First-principles data

[WC] Ba2ZrTiO6 (P4mm), neutral v_O center (next to 2 Zr), 30-atom cell: calculated widest gap in the density of states around EF = 2.078 eV, calculated E_gap (HOMO-LUMO) = 0.000 eV [observed: undoped Ba2ZrTiO6 (alloy, Pm-3m): band gap 3.3 eV (diffuse reflectance)]
[PBE] CoNiGeSi (Pmc21), (010) surface, 17.5 Å film (remark: doubtful: it includes the strain energy of another functional's geometry): E_surf = 2.0 J m⁻²
[PBEsol] Sn2Pt2S4Te3Se, sheet: average nearest-neighbor distance = 2.516 angstrom, vertical distance between the top and bottom atoms = 3.596 angstrom, cell parameter a = 7.480 angstrom, b lattice parameter = 12.90 angstrom, mean interatomic distance between selenium and its 3 nearest neighbouring atoms = 2.632 angstrom, mean interatomic distance between tellurium and its 3 nearest neighbouring atoms = 2.805 angstrom
[PBE] Nb3Al8 (C2/m): cell parameter a = 9.525 angstrom, b lattice parameter = 3.830 angstrom, unit-cell edge length c = 10.04 angstrom
[rev-vdW-DF2] WMoSeTe3 (P3m1), I_Te center (site 1 of 3), 1 in 12 (remark: doubtful): substitution energy = 0.7 eV
[PBEsol] Ga3Al2As4Sb (Imm2), (010) surface, 4.1 Å film (remark: doubtful: it includes the strain energy of another functional's geometry): E_surf = 0.6 J m⁻²
[PBEsol] CdO (P42/mnm), (001) surface, 3.6 Å film: E_surf = 0.8 J m⁻² [observed: CdO (Fm-3m): mean surface energy 0.5 J/m² (rough surface enthalpy from heat of dissolution of powder, heat of solution calorimetry)]
[r²SCAN] TaMo4, (0001) slab, about 14 Å thick ({111} on the underlying cubic axes), with Re for the outermost Mo: calculated Eg = 0.0 eV